First-principles data

monoclinic BiGaO3 (Pc) by DFT (r2SCAN) → total magnetic moment per atom 0.00 Bohr magnetons per atom
monoclinic NH4AlGeO4 (Cc) by r2SCAN, averaged at 300 K, over all directions → average effective mass of holes 3.50 m_e
orthorhombic Sr3Ti3O8 (Pmma) by DFT (r2SCAN) → elastic shear modulus 88 GPa, Young's modulus E 221 GPa
monoclinic strontium dioxide (C2/c) by r2SCAN+rVV10 → calculated VBM–CBM gap 3.60 eV
monoclinic La2YWO3N3 (P2_1), (100) face by DFT (r2SCAN) → ionization potential (IP) 4.60 eV
monoclinic Ge4Si5O18 (C2) by DFT (r2SCAN) → ΔE_f -2.46 eV per atom
Cs2NaInAs2 (Ibam) by r2SCAN+rVV10 → volume per atom 32.7 A^3/atom
GaAl3N4 (Pm) by hybrid DFT (HSE06) → calculated VBM–CBM gap 4.93 eV; vs experimental value: Al0.75Ga0.25N (alloy, wurtzite, P63mc): band gap 5.25 eV (film, 300 K, deep-UV photoluminescence)
orthorhombic sodium aluminum tetrafluoride (Cmcm) by r2SCAN+rVV10 → wavenumber of the softest optical phonon -22 cm⁻¹, maximum zone-center phonon frequency with LO-TO splitting 763 cm⁻¹
tetragonal CrMn4Cu2Al5Si6 (P4mm) by DFT (r2SCAN) → D_calc 5.38 g/cm3, signed distance to the hull of all other phases (positive above) 38 meV per atom, cohesive energy (E_coh) 4.15 eV per atom, DOS at the Fermi level 0.21 per eV per atom
orthorhombic NaHf(CN2)N (Cmme) by r2SCAN, averaged at 300 K, over all directions → average effective mass of holes 0.85 m_e
tetragonal Tl2ZnSnS4 (I-42m) by DFT (r2SCAN) → calculated VBM–CBM gap 1.11 eV
rhombohedral Sc4Ti3O12 (R3m) by DFT (r2SCAN) → static k value 27.5
cubic Rb4Zn9Sb14 (P23), (110) face by DFT (r2SCAN) (remark: perhaps lowered by a distortion) → specific surface energy 0.32 J/m^2
Ba2Al6SnTe12 (C2) by DFT (r2SCAN) → volume per atom 35.2 A^3/atom
orthorhombic NdScTe6 (Pmmn) by r2SCAN+rVV10 → volume per atom 29.8 A^3/atom